Calculated properties

Within r2SCAN, tetragonal Gd3Y2Pt2Sb (space group I-42m, #121) is found to have a volume of 26 Å³ per atom.
Within r2SCAN, orthorhombic HfSi3 (space group Cmmm, #65) is found to have a volume of 16 Å³ per atom.
Within r2SCAN, MgNi3B (space group Pm-3m) is found to have a volume of 11 Å³ per atom.
orthorhombic BaGdPt2 (space group Pmn21, #31) was studied in r2SCAN, where its volume equals 26 Å³ per atom.
NbPt (space group Cmcm) was studied in PBE, where its volume equals 17 Å³ per atom.
1T-NiTe2 was studied in r2SCAN, where its volume equals 23 Å³ per atom. In the lab, NiTe2 (P-3m1) shows a volume of 22.94 Å³/atom (diffraction).
AuCu3-type UGe3 was studied in r2SCAN, where its volume equals 19 Å³ per atom. Experimentally, UGe3 (Pm-3m) has a volume of 18.60 Å³/atom (diffraction).
monoclinic Zn3PI3 (space group Pm, #6) was studied in r²SCAN+rVV10, where its volume equals 29 Å³ per atom.
Within r2SCAN, tetragonal LaTa7W2 (space group P4/nmm, #129) is found to have a volume of 19 Å³ per atom.
Within r²SCAN+rVV10, tetragonal PdCuH (space group P4/mmm, #123) is found to have a volume of 10 Å³ per atom.
Within r2SCAN, monoclinic GeSi2O6 (space group C2, #5) is found to have a volume of 13 Å³ per atom.
orthorhombic ScNi (space group Pnma, #62) (treated as non-magnetic) was studied in r2SCAN, where its volume equals 16 Å³ per atom. In experiments on ScNi (Pm-3m), the volume is 15.94 Å³/atom (diffraction).
Within PBE, cubic ZrP is found to have a volume of 18 Å³ per atom. In the lab, it shows a volume of 18.30 Å³/atom (diffraction).
Within vdW-DF3-opt2, monoclinic BiBrCl6 (space group C2, #5) is found to have a volume of 31 Å³ per atom.
chalcopyrite CuAlTe2 was studied in r²SCAN+rVV10, where its volume equals 27 Å³ per atom.
Within r²SCAN+rVV10, monoclinic Sr3Sn4Se7 (space group Cm, #8) is found to have a volume of 29 Å³ per atom.